First-principles data

1. Cs2ZnGe3Se8 (P212121): HSE06 volume per atom 33.5 Å³/atom [measured: volume 30.14 Å³/atom (293 K, diffraction)]
2. C14 ScMn2 (P63/mmc): HSEsol volume per atom 18.4 Å³/atom
3. defect chalcopyrite mercury thiogallate: PBE volume per atom 23.7 Å³/atom [measured: volume 22.21 Å³/atom (diffraction)]
4. Ba2B6O9(OH)4 (P21): MS2 volume per atom 9.9 Å³/atom [measured: volume 9.86 Å³/atom (296 K, diffraction)]
5. Nb2CAs MAX phase (P6_3/mmc): BLYP volume per atom 15.1 Å³/atom
6. chromium(II) chloride (Pnnm): B3LYP volume per atom 28.2 Å³/atom [measured: volume 23.00 Å³/atom (diffraction)]
7. zirconium tin carbide MAX phase: r²SCAN volume per atom 18.1 Å³/atom
8. Li2WO3(TeO3) (P2_1/c): PBE volume per atom 12.7 Å³/atom [measured: volume 12.21 Å³/atom (293 K, diffraction)]
9. YAH (yttrium orthoaluminate): HSE06+D3 volume per atom 11.4 Å³/atom [measured: volume 12.34 Å³/atom (diffraction)]
10. sodium hexafluoroaluminate (P2_1/c): LDA volume per atom 10.9 Å³/atom [measured: volume 11.79 Å³/atom (295 K, diffraction)]
11. perovskite samarium chromite: HSE06+D3 volume per atom 11.0 Å³/atom [measured: SmCrO3 (Pm-3m): volume 11.50 Å³/atom (diffraction)]
12. Ba2V2Te2O11 (P2_1/m): PBE+U volume per atom 17.1 Å³/atom [measured: volume 16.18 Å³/atom (293 K, diffraction)]
13. BaNd2ZnO5 (I4/mcm): PBE0 volume per atom 14.7 Å³/atom [measured: volume 14.72 Å³/atom (diffraction)]
14. cesium hexafluorohafnate (P-3m1): HSEsol volume per atom 19.2 Å³/atom [measured: volume 19.65 Å³/atom (diffraction)]
15. terbium tetraboride (P4/mbm): r²SCAN volume per atom 10.2 Å³/atom [measured: volume 10.22 Å³/atom (diffraction)]
16. ZnAl2O4 spinel (Fd-3m), on the r2SCAN structure: AFQMC (remark: in a supercell of 14 atoms, carried to the infinite crystal by the RPA) volume per atom 9.5 Å³/atom [measured: volume 9.44 Å³/atom (diffraction)]